How well do first-principles methods describe HoMo3B7 (Pnma)?

Volume. Calculations give 9.91 Å³/atom with r2SCAN. Measurements give 9.96 Å³/atom (diffraction).